DFT results

Calculations on the SrRu2Si2 (0 0 1) surface (space group No. 139) (another cut) with DFT-PBE yield a specific surface energy of 1.08 J/m^2. With RPBE, we obtain for the Cu3CdZnIn (10-11) surface (space group No. 160) an adsorption energy of atomic hydrogen at the GGA-RPBE level of -0.18 eV, an energy of adsorption of CH3 (GGA-RPBE) of 1.07 eV and a ΔE_H* − ΔE_CH3* from RPBE of -1.25 eV. With DFT-HSE06, we obtain for chalcopyrite CuInTe2 a computed minimum direct band gap of 1.04 eV, a volumetric mass density of 5.89 g/cc and an energy relative to competing phases of -66 meV per atom. In the lab, it shows a band gap of 0.96 eV and a density of 6.1 g/cm³ (chalcopyrite). Calculations on interstitial H in TmAgSe2 (space group P212121) with r2SCAN, against HSE06's band edges (remark: 4f levels left out) yield a min(E_T − E_V, E_C − E_T) for the deepest defect level of 0.90 eV, a donor depth below E_c of 0.90 eV and an acceptor level of interstitial hydrogen above the valence-band maximum of 1.12 eV. With r2SCAN+rVV10, we obtain for Hf2Se (space group No. 164) a ΔH_f of -0.93 eV per atom. Calculations on K2CdP2O7 (space group No. 5) with a hybrid's calculation of manganese's light (HSE06 ΔSCF on r2SCAN+U's structure, scaled to measurement) yield an emission energy E_em of Mn²⁺ of 2.09 eV. Calculations on WS2 doped to 10^19.47 cm⁻³ with tantalum and grown at 1100 °C with the anion chemical potential a fraction 0.6 of the way from the anion-poor to the anion-rich limit with VASP (PBEsol) yield a log10 of the free hole concentration p in cm⁻³ of 18.95, a common logarithm of the solubility per cubic centimeter of 20.97 and a supersaturation Δμ of -1.01 eV. With r2SCAN+rVV10, we obtain for PbIF (space group No. 129) a mean atomic volume of 26.3 Å3/atom. In the lab, it shows a volume of 26.33 Å³/atom (293 K, diffraction).